DFT results

Compound, Space group, Functional, Remark, E_form [eV atom⁻¹], experimental value
B2 TmZn, -, LAK, -, -0.36, -
berthierite (FeSb2S4), -, revPBE+D3, D3 may have made this false, -0.39, "formation enthalpy = -256.2 kJ/mol (298.15 K, critical compilation of equilibrium and calorimetric data)"
CsTmZnTe3, #63, vdW-DF2, -, -1.13, -
monoclinic Bi2O3, -, DFT (r2SCAN), -, -1.28, formation enthalpy = -138 kcal/mol (298 K)
rhombohedral Bi2Te3, R-3m, "BEEF-vdW, with its ensemble's spread", -, -0.23, formation enthalpy = -78.24 kJ/mol (298 K)
Tl2CdSnSe4, #121, DFT-LDA, -, -0.39, -
monoclinic ThC2, -, OFR2, -, -0.39, "formation enthalpy = -117.2 kJ/mol (monoclinic, 298 K)"
As2O5, P212121, BLYP, -, -0.96, "formation enthalpy = -924.9 kJ/mol (orthorhombic, 298.15 K)"
chalcopyrite LiGaTe2, I-42d, revPBE, -, -0.65, -
rock-salt BaO, #225, PBE0, -, -2.59, "formation enthalpy = -553.5 kJ/mol (NaCl type, 298 K)"
CsPbI2Br, Pnma, hybrid DFT (HSE06), -, -1.23, -
Tl2CeP2S7, #14, revPBE, it relaxed far from the starting structure, -0.74, -